{"formula": "Al12Nb", "sg": "No. 204", "xc": "PET-MAD-S 1.6 (machine-learned potential)", "volume [Å³/atom]": 17.1}
{"formula": "3R-MoSe2", "xc": "rev-vdW-DF2", "volume [Å³/atom]": 21.1}
{"formula": "NaCl-type CaSe", "xc": "PBEsol", "volume [Å³/atom]": 25.4}
{"formula": "HfSi3O8", "sg": "Immm", "xc": "PBEsol", "volume [Å³/atom]": 9.2}
{"formula": "NiFe3P2", "sg": "No. 31", "xc": "MACE-MPA-0 (machine-learned potential)", "volume [Å³/atom]": 10.8}
{"formula": "MgCdHg2Te4", "sg": "Pmm2", "xc": "PET-MAD-S 1.6 (machine-learned potential)", "volume [Å³/atom]": 35.0}
{"formula": "B3AlP2As2", "sg": "No. 8", "xc": "PET-OMat-S+D3(BJ) (machine-learned potential)", "volume [Å³/atom]": 14.5}
{"formula": "ScInN2", "sg": "P3m1", "xc": "r²SCAN+D3(BJ)", "volume [Å³/atom]": 14.8}
{"formula": "Cd2ZnMg3S3Se3", "sg": "No. 157", "xc": "r²SCAN+D3(BJ)-ATM", "volume [Å³/atom]": 24.4}
{"formula": "In8CuCoPd2", "sg": "No. 89", "xc": "PBEsol", "volume [Å³/atom]": 19.3}
{"formula": "Sb2Se2Te", "sg": "No. 160", "xc": "PBE+D3(BJ)", "volume [Å³/atom]": 27.9, "measured": "volume = 28.79 Å³/atom (diffraction)"}
{"formula": "Ni2Co3Si10", "sg": "No. 71", "xc": "GFN1-xTB (tight binding)", "volume [Å³/atom]": 14.0}